First-principles data

Calculations on trigonal BiInVF$_{6}$ (space group P3) with DFT (r2SCAN) (remark: doubtful: two programs disagree under PBEsol) yield a unit-cell parameter c of 4.850 angstrom.

Calculations on CsRb2KS2 (space group P-4m2) (+1.2% uniaxial strain along [100]) with DFT (r2SCAN) yield a unit-cell parameter c of 7.772 angstrom, a mass per unit volume of 2.847 g/cm3, an average nearest-neighbour interatomic distance of 3.345 angstrom, a shortest K nearest-neighbour distance of 3.299 angstrom, a distance from K to its farthest first-shell neighbor of 3.338 angstrom and a mean transverse normal strain of -0.402 %.

With DFT (r2SCAN), we obtain for tetragonal Al$_{2}$SiS (space group I-42d) (uniaxial [100] strain of +1%) a unit-cell parameter c of 11.22 angstrom, a mass per unit volume of 2.189 g/cm3, an average nearest-neighbour interatomic distance of 2.408 angstrom, a shortest S nearest-neighbour distance of 2.420 angstrom, a distance from S to its farthest first-shell neighbor of 2.426 angstrom and a mean transverse normal strain of -0.344 %.

With DFT (r2SCAN), we obtain for HfGeO4 (space group I41/a) (+1.2% uniaxial strain along [100]) a unit-cell parameter c of 10.49 angstrom, a mass per unit volume of 8.404 g/cm3, an average nearest-neighbour interatomic distance of 1.834 angstrom, a shortest Ge nearest-neighbour distance of 1.772 angstrom, a distance from Ge to its farthest first-shell neighbor of 1.776 angstrom and a mean transverse normal strain of -0.362 %. Measurements on unstrained HfGeO4 (scheelite, I41/a) find c = 10.5 Å (X-ray diffraction).

With r²SCAN+rVV10, we obtain for hexagonal manganese ditelluride (space group P6$_{3}$/mmc) (remark: not the ground state; doubtful) a unit-cell parameter c of 12.47 angstrom.

With DFT (r2SCAN), we obtain for rhombohedral YKS$_{2}$ (space group R-3m) (+1% equibiaxial strain in (11-20)) a unit-cell parameter c of 22.16 angstrom, a mass per unit volume of 3.036 g/cm3, an average nearest-neighbour interatomic distance of 2.878 angstrom, a shortest K nearest-neighbour distance of 3.208 angstrom, a distance from K to its farthest first-shell neighbor of 3.231 angstrom and a strain perpendicular to the (11-20) plane of -0.496 %. In experiments on unstrained YKS2 (α-NaFeO2 type, R-3m), a = 4.022, c = 21.85 Å.

Calculations on AgAl3As2Te2 (space group P-4m2) (-1.6% biaxial strain in the (100) plane) with DFT (r2SCAN) yield a unit-cell parameter c of 12.21 angstrom, a mass per unit volume of 4.732 g/cm3, an average nearest-neighbour interatomic distance of 2.534 angstrom, a shortest Ag nearest-neighbour distance of 2.739 angstrom, a distance from Ag to its farthest first-shell neighbor of 2.751 angstrom and a strain perpendicular to the (100) plane of 1.167 %.

With DFT (r2SCAN), we obtain for MgMoN2 (space group P63/mmc) (-3% biaxial strain in the (10-10) plane) a unit-cell parameter c of 10.20 angstrom, a mass per unit volume of 6.681 g/cm3, an average nearest-neighbour interatomic distance of 2.085 angstrom, a shortest Mo nearest-neighbour distance of 2.083 angstrom, a distance from Mo to its farthest first-shell neighbor of 2.129 angstrom and a strain perpendicular to the (10-10) plane of 1.470 %. As measured, unstrained MgMoN2 (P63/mmc) has c = 10.472 Å (powder XRD).

With DFT (r2SCAN), we obtain for tetragonal Cu$_{2}$SiO$_{4}$ (space group I-42d) (+1.6% equibiaxial strain in (001)) (remark: doubtful: two programs disagree under PBEsol) a unit-cell parameter c of 6.131 angstrom.

Calculations on tetragonal PtMn$_{2}$Ge (space group P4/mmm) (uniaxial [100] strain of -1.2%) with DFT (r2SCAN) yield a unit-cell parameter c of 3.881 angstrom, a mass per unit volume of 10.55 g/cm3, an average nearest-neighbour interatomic distance of 2.744 angstrom, a shortest Mn nearest-neighbour distance of 2.744 angstrom, a distance from Mn to its farthest first-shell neighbor of 2.767 angstrom and a mean transverse normal strain of 0.445 %.

With DFT (r2SCAN), we obtain for tetragonal AlZr$_{2}$ (space group I4/mcm) (uniaxial [100] strain of +1.5%) a unit-cell parameter c of 5.387 angstrom, a mass per unit volume of 5.487 g/cm3, an average nearest-neighbour interatomic distance of 2.852 angstrom, a shortest Al nearest-neighbour distance of 2.694 angstrom, a distance from Al to its farthest first-shell neighbor of 2.937 angstrom and a mean transverse normal strain of -0.517 %. Measurements on unstrained AlZr2 (I4/mcm) find a = 6.854, c = 5.501 Å (powder, X-ray diffraction). Measurements on unstrained AlZr2 (phase not stated) find a density of 5.654 g/cm³ (X-ray density).

Calculations on tetragonal SnAuNi (space group I4/mmm) (uniaxial [100] strain of +0.75%) with DFT (r2SCAN) yield a unit-cell parameter c of 12.53 angstrom, a mass per unit volume of 11.97 g/cm3, an average nearest-neighbour interatomic distance of 2.673 angstrom, a shortest Ni nearest-neighbour distance of 2.652 angstrom, a distance from Ni to its farthest first-shell neighbor of 2.879 angstrom and a mean transverse normal strain of -0.247 %.

With hybrid DFT (HSE06), we obtain for MgAg2SiTe4 (space group I-42m) (-3% biaxial strain in the (100) plane) a unit-cell parameter c of 12.32 angstrom, a mass per unit volume of 5.264 g/cm3, an average nearest-neighbour interatomic distance of 2.618 angstrom, a shortest Ag nearest-neighbour distance of 2.755 angstrom, a distance from Ag to its farthest first-shell neighbor of 2.767 angstrom and a strain perpendicular to the (100) plane of 3.833 %.

With hybrid DFT (HSE06), we obtain for AgAlS2 (space group P3m1) (+0.5% biaxial strain in the (10-10) plane) a unit-cell parameter c of 6.892 angstrom, a mass per unit volume of 4.463 g/cm3, an average nearest-neighbour interatomic distance of 2.412 angstrom, a shortest S nearest-neighbour distance of 2.376 angstrom, a distance from S to its farthest first-shell neighbor of 2.751 angstrom and a strain perpendicular to the (10-10) plane of -0.361 %. Experiment gives unstrained AgAlS2 (chalcopyrite, I-42d) a density of 3.94 g/cm³. Experiment gives unstrained AgAlS2 (P3m1) a = 3.5, c = 6.84 Å (diffraction).

Calculations on tetragonal HfMgN$_{2}$ (space group I4$_{1}$/amd) (uniaxial [100] strain of +3.6%) with DFT (r2SCAN) yield a unit-cell parameter c of 9.023 angstrom, a mass per unit volume of 8.508 g/cm3, an average nearest-neighbour interatomic distance of 2.175 angstrom, a shortest Hf nearest-neighbour distance of 2.165 angstrom, a distance from Hf to its farthest first-shell neighbor of 2.283 angstrom and a mean transverse normal strain of -0.871 %.

With DFT (r2SCAN), we obtain for Cu2GaBTe4 (space group I-4) (+0.5% uniaxial strain along [100]) a unit-cell parameter c of 11.42 angstrom, a mass per unit volume of 6.091 g/cm3, an average nearest-neighbour interatomic distance of 2.416 angstrom, a shortest Ga nearest-neighbour distance of 2.632 angstrom, a distance from Ga to its farthest first-shell neighbor of 2.632 angstrom and a mean transverse normal strain of -0.166 %.